Computed values

- tantalum niobium carbide (TaNbC) [#156], neutral vacant carbon site (Va_C), simulation box of 27 atoms: PBE mean outward shift of the defect site's first shell of neighbours 0.046 Å, largest shift of a host atom 0.051 Å
- ordered CdS₀.₅Se₀.₅ [#160], (112̄0) surface plane, 6.3 Å thick: PBEsol electron affinity 4.14 eV
- wurtzite CdTe [#186], (101̄0) surface plane, 16.2 Å thick: HSE06 ionization energy 5.80 eV; vs observed: CdTe (F-43m): ionisation energy = 5.7 eV
- zirconium scandium nitride (Zr₂ScN₃) [#71]: WC (remark: doubtful: it includes the strain energy of another functional's geometry) energy of formation -2.04 eV/atom
- SnGe₃Si₂N₈ [#44], aluminum-on-silicon substitution (Al_Si), 1/4 substitution: r²SCAN0 theoretical gap between filled and empty levels 0.000 eV
- wurtzite CdSe: HSE06@PBE theoretical band gap 1.46 eV; vs observed: band gap = 1.74 eV (300 K)
- alpha-SrSi₂, (001) surface plane, 8.1 Å thick: r2SCAN surface energy 0.93 J/m2
- zirconium tin sulfide (ZrSnS₄) [#164]: PBE+D3(BJ) lattice constant a 3.646 Å, lattice constant c 11.47 Å
- La3ScGe3 [P-6m2], (11-20) surface, 4.7 Å film: PBE surface energy 0.89 J/m2
- CaF2-type CoSi₂: PBEsol density of states within about 0.2 eV of the Fermi level 0.333 states/eV per atom, mean Fermi velocity 7.590 10⁵ m/s
- CdPbSSe [#160], (112̄0) surface plane, 6.1 Å thick: PBEsol surface energy 0.38 J/m2
- alpha-WO₃ [#130], (100) surface plane, 7.9 Å thick: r²SCAN+rVV10 theoretical smallest direct gap 2.456 eV; vs observed: bulk WO3 (P21/c): smallest direct gap = 3.5 eV (direct optical gap, photoelectrochemical)
- wurtzite GaSb [#186], (112̄0) surface plane, 4.4 Å thick: SevenNet-0 (machine-learned potential) surface energy 0.28 J/m2
- InGa2AuSb4 [Pm]: PBEsol density of states within about 0.4 eV of the Fermi level 0.369 states/eV per atom
- wurtzite ZnS [#186], (112̄0) surface plane, 7.6 Å thick: HSE06 electron affinity 2.93 eV; vs observed: ZnS (phase not stated): electron affinity = 3.9 eV (300 K)
- ordered W₀.₅Mo₀.₅O₃ [#99], neutral vacant tungsten site (Va_W), simulation box of 32 atoms: r2SCAN net spin moment of the cell 6.001 μB, largest spin moment on one atom 1.737 μB
- gallium nitride (GaN), (101̄0) surface plane, 5.5 Å thick: HSE06@PBE electron affinity 3.52 eV; vs observed: electron affinity = 4.06 eV ((10-10) face, scanning tunnelling spectroscopy in vacuum)
- TaSnS2Se2 [Pm], sheet, 1 layer: rev-vdW-DF2 (remark: doubtful) work function 5.46 eV
- rhombohedral Sb [R-3m], neutral Sb vacancy, 32-atom cell, from the pure elements: SevenNet-0 (machine-learned potential) defect formation energy 0.93 eV; vs observed: Sb (rhombohedral, R-3m): vacancy formation energy = 1.4 eV
- Zn2SSe [R3m], (11-20) surface, 5.8 Å film: PBEsol ionization energy 5.81 eV
- iridium tungsten oxide (IrWO₅) [#38], (010) surface plane, 5.9 Å thick: PBE work function 5.17 eV
- tetragonal BaSnF₄: PBE+D3(BJ) mean electron mass 0.64 m_e
- KNaTeO₃ [#143]: PBE (remark: doubtful: it includes the strain energy of another functional's geometry) energy of mixing from K2TeO3 and Na2TeO3 in the P-3 structure 18.59 meV/atom
- Mg4SnSiO8 [F-43m], neutral Mg vacancy, 28-atom cell: revTPSS net spin moment of the cell 2 μB, largest spin moment on one atom 0.415 μB